Simulation summary

Compound; Space group; Case; Functional; Result; measured
Nb2TiSi2; P4/mbm, #127; -0.75% isotropic strain within the (001) plane; r2SCAN; "unit-cell parameter a 6.616 Å; length of lattice vector c 3.510 Å; crystallographic density Dx 6.265 g cm⁻³; average nearest-neighbor distance 2.501 Å; minimum distance from Nb to its nearest neighbors 2.568 Å; largest Nb–ligand distance in the first coordination shell 2.665 Å"; -
HgSrGeSe4; Ama2, #40; -; r2SCAN; "unit-cell parameter a 10.95 Å; unit-cell edge length b 10.86 Å; length of lattice vector c 6.722 Å; crystallographic density Dx 5.623 g cm⁻³; average nearest-neighbor distance 2.512 Å; minimum distance from Sr to its nearest neighbors 3.193 Å"; a = 10.838, b = 10.746, c = 6.638 Å (293 K, diffraction, on the paper's own axes), density 5.814 g/cm³ (orthorhombic, 153 K, calculated from the unit cell)